{"compound": "I6SbY", "space_group": "R3", "method": "PET-OMat-S+D3(BJ) (machine-learned potential)", "volume [Å³/atom]": 41.1}
{"compound": "Cl2Cu2P2W", "space_group": "Fmm2", "method": "r2SCAN+D3(BJ)", "volume [Å³/atom]": 21.8}
{"compound": "MoS4Se2W2", "space_group": "Cm", "method": "PET-OMat-S+D3(BJ) (machine-learned potential)", "volume [Å³/atom]": 18.3}
{"compound": "BaS", "space_group": "P63/mmc", "method": "PBEsol", "volume [Å³/atom]": 31.8, "experiment": "BaS (Fm-3m): volume = 32.58 Å³/atom (diffraction)"}
{"compound": "GeSSe", "space_group": "Cc", "method": "PBE", "volume [Å³/atom]": 31.7}
{"compound": "Mo5Ti2", "space_group": "C2/m", "method": "MACE-MPA-0 (machine-learned potential)", "volume [Å³/atom]": 15.9}
{"compound": "Pt3PdBi8", "space_group": "R-3", "method": "PBE", "volume [Å³/atom]": 26.6}
{"compound": "GaIn5N6", "space_group": "Cm", "method": "MACE-MPA-0 (machine-learned potential)", "volume [Å³/atom]": 15.3}
{"compound": "ErLaO3", "space_group": "P3m1", "method": "MACE-MPA-0 (machine-learned potential)", "volume [Å³/atom]": 15.1, "experiment": "ErLaO3 (Pnma): volume = 15.00 Å³/atom (diffraction)"}
{"compound": "Bi2SnZn", "space_group": "R3m", "method": "PBE", "volume [Å³/atom]": 35.8}
{"compound": "BiSSbTe2", "space_group": "R3m", "method": "PET-OMat-S+D3(BJ) (machine-learned potential)", "volume [Å³/atom]": 30.0}
{"compound": "O2Ti-II", "space_group": "Pbcn", "method": "LDA", "volume [Å³/atom]": 9.9, "experiment": "O2Ti (P42/mnm): volume = 10.39 Å³/atom (300 K, diffraction)"}
{"compound": "BaO6SrTiZr", "space_group": "Pmmm", "method": "PBEsol", "volume [Å³/atom]": 13.3}
{"compound": "CoNi6PtSi8", "space_group": "Pm", "method": "GFN1-xTB (tight binding)", "remark": "doubtful: it relaxed to a cell whose proportions differ from the given one's by over 8%", "volume [Å³/atom]": 13.9}
{"compound": "MgSbSe3", "space_group": "R-3", "method": "r2SCAN+D4", "volume [Å³/atom]": 26.8}
{"compound": "S3Te", "space_group": "Im-3m", "method": "optB88-vdW", "volume [Å³/atom]": 21.7}